formula, symmetry, system, theory, result, measured
Sn5MgO6, P4mm, -, HSE06@PBE, theoretical energy band gap 0.91 eV, -
B2 MgSc, Pm-3m, -2% uniaxial strain along [110], LDA, volume per atom 21.5 Å^3/atom, -
wurtzite aluminium phosphide, -, -, HSEsol, theoretical energy band gap 2.60 eV, "AlP (F-43m): band gap 2.45 eV (300 K, indirect)"
orthorhombic SrSnO3, Pnma, -, r²SCAN, volume per atom 13.3 Å^3/atom, volume 13.07 Å³/atom (diffraction)
wurtzite CdTe, P63mc, -, PW91, theoretical energy band gap 0.60 eV, "CdTe (P63mc): band gap 1.47 eV (film, UV-Vis absorption)"
CsCl-type YCu, -, -, r²SCAN, volume per atom 20.9 Å^3/atom, -
copper scandium oxide, P-6m2, -, LDA, volume per atom 11.7 Å^3/atom, "CuScO2 (P63/mmc): volume 12.78 Å³/atom (200 K, diffraction)"
rhodochrosite (MnCO3), R-3c, -0.5% biaxial strain in the (10-10) plane, MACE-MPA-0 (machine-learned potential), volume per atom 10.9 Å^3/atom, unstrained MnCO3 (R-3c): volume 10.28 Å³/atom (diffraction)